First-principles data

With r²SCAN+rVV10, we obtain for Ru3S5F2 [Cmcm] a V/N of 15.6 Å³/atom.

With r²SCAN, we obtain for Cs2PtI4Cl2 [C2/m] a V/N of 39.9 Å³/atom.

With r²SCAN+rVV10, we obtain for magnesium beryllium sulfide (MgBeS2) [Pmn2_1] a V/N of 16.2 Å³/atom.

Calculations on ferrous bromide [Pnnm] with HSE06+D3 yield a V/N of 23.8 Å³/atom. In the lab, FeBr2 (P-3m1) shows a volume of 25.63 Å³/atom (293 K, diffraction).

With r²SCAN+rVV10, we obtain for magnesium gallium titanium oxide (MgGa2TiO6) [P2/c] a V/N of 10.3 Å³/atom.

Calculations on Cu2NiIn intermetallic [Cmcm] with r²SCAN yield a V/N of 13.3 Å³/atom.

Calculations on NaYVO4 [P-421m] with r²SCAN+U yield a V/N of 12.1 Å³/atom.

With r²SCAN, we obtain for GeIr2O5 [Pmc21] a V/N of 11.6 Å³/atom.